Calculated properties

With PBE0, we obtain for thorium dioxide (I4₁/amd) a computed smallest direct gap of 5.340 eV. In the lab, ThO2 (fluorite (cubic), Fm-3m) shows a band gap of 5.4 eV (single crystal, spectroscopic ellipsometry).

Calculations on TiW₂Al (Fm3̄m) with DFT-r2SCAN yield a density of states within about 0.2 eV of the Fermi level of 1.393 states/eV per atom and a mean Fermi velocity of 2.936 10⁵ m/s.

With PET-MAD-S 1.6 (machine-learned potential), we obtain for Hf₂CuAl₃ (Cm) (-3% (001) biaxial strain) a volume of 16.1 Å³ per atom.

With LDA (VWN), we obtain for LaScBiAlO₆ (R3) (uniaxial strain ε = -3.6% along [11̄00]) a computed band gap of 2.41 eV.

Calculations on In2GaAlO6 (R3) with r²SCAN+rVV10 yield a computed smallest direct gap of 2.842 eV.

With rev-vdW-DF2, we obtain for HfTaN₂ (P3̄m1) (remark: without LO-TO splitting) a highest zone-center phonon of 476 cm⁻¹.

Calculations on WNbTe₄ (P6̄m2) (pressurized to 4 GPa) with DFT (LDA) yield a volume of 23.4 Å³ per atom.

Calculations on NbNO (I4₁md) (+1.5% (001) biaxial strain) with DFT-PBEsol yield a lattice constant a of 3.962 Å, a lattice constant c of 9.963 Å, a density of 5.220 g/cm³, a mean distance to the nearest neighbour of 1.931 Å, a shortest distance from Nb to its first shell of neighbours of 1.903 Å and a longest distance from Nb to its first shell of neighbours of 2.066 Å.

Calculations on ordered Mg₀.₅Zn₀.₅O (P3m1) with DFT-PBEsol yield a shear modulus (Hill average) of 43.18 GPa, a Young's modulus (Hill average) of 116.9 GPa and an energy relative to the R3m structure of -15.17 meV/atom.

With PET-OMat-S (machine-learned potential), we obtain for tin carbide (P3m1) (remark: without LO-TO splitting) a highest zone-center phonon of 811 cm⁻¹.

With WC, we obtain for PbSiS₃ (R3c) (uniaxial strain ε = -1% along [0001]) an energy relative to the unstrained cell of 0.130 meV/atom and a uniaxial stress, positive in tension of -0.109 GPa.

With DFT-PBE, we obtain for cadmium antimonide (Pbca) (-1% (010) biaxial strain) a mean in-plane stress, positive in tension of -0.644 GPa.